First-principles data

r2SCAN gives Rh2BeAl (Fm-3m) a formation enthalpy of -0.9 eV/atom.
r2SCAN predicts that ScMn₃FePt₅ (I4₁md) has a formation enthalpy of -0.7 eV/atom.
PBE predicts that barium hexafluorostannate (R-3) has a formation enthalpy of -3.1 eV/atom.
HSE06 gives Ra₂BiTaO₆ (C2) a formation enthalpy of -2.5 eV/atom.
HSEsol gives Rb₂LiIrBr₆ (P-3m1) a formation enthalpy of -1.3 eV/atom.
HSE06 gives NaLiCoS₂ (P3m1) a formation enthalpy of -1.2 eV/atom.
PBE gives tetragonal dimanganese antimonide (P4/nmm) a formation enthalpy of 0.1 eV/atom. As measured, it has a formation enthalpy of -27.6 kJ/mol (powder, 298 K, high-temperature direct synthesis calorimetry).
r2SCAN+rVV10 gives FeNb2S4 (Cc) a formation enthalpy of -1.1 eV/atom.
PBE predicts that Sr₃SeCl₄ (P2₁/m) has a formation enthalpy of -2.4 eV/atom.
r2SCAN+rVV10 predicts that manganese monoxide (I-4m2) has a formation enthalpy of -1.9 eV/atom. As measured, MnO (manganosite, Fm-3m) has a formation enthalpy of -92 kcal/mol (298 K).
r2SCAN predicts that ThMnCuGe₂ (P4₂/mmc) has a formation enthalpy of -0.5 eV/atom.
r2SCAN predicts that Li₁₀Mn₂O₇ (I-4m2) has a formation enthalpy of -2.0 eV/atom.
PBE predicts that CeRu3Si2 (P6/mmm) has a formation enthalpy of -0.7 eV/atom.
r2SCAN predicts that Pa4OsTe3 (Im-3m) has a formation enthalpy of -0.3 eV/atom.
r2SCAN+rVV10 predicts that LiBaBi (P-62m) has a formation enthalpy of -1.0 eV/atom.
r2SCAN+rVV10 gives Gd₃Au₃Bi₄ (I-43d) a formation enthalpy of -0.8 eV/atom.
r2SCAN gives Sc₃CdN (Pm-3m) a formation enthalpy of -1.1 eV/atom.
r2SCAN gives TiVCo₄Ge₂ (P4/mmm) a formation enthalpy of -0.4 eV/atom.
r2SCAN gives SrMoO3 (Imma) a formation enthalpy of -2.6 eV/atom. Experiment gives SrMoO3 (Pm-3m) a formation enthalpy of -1280 kJ/mol.
r2SCAN gives BaIrCd2 (Cmcm) a formation enthalpy of -0.2 eV/atom.
r2SCAN predicts that Rb₂NaOsO₆ (P4mm) has a formation enthalpy of -1.3 eV/atom.
PBE predicts that NaBH4 (P42/nmc) has a formation enthalpy of -0.3 eV/atom. As measured, NaBH4 (Fm-3m) has a formation enthalpy of -188.6 kJ/mol (298 K).
PBEsol gives β-MoB2 (R-3m) a formation enthalpy of -0.5 eV/atom. In experiments on MoB2 (phase not stated), the formation enthalpy is -23 kcal/mol (298 K).
r2SCAN gives Li4MgNiSn2 (P-4m2) a formation enthalpy of -0.3 eV/atom.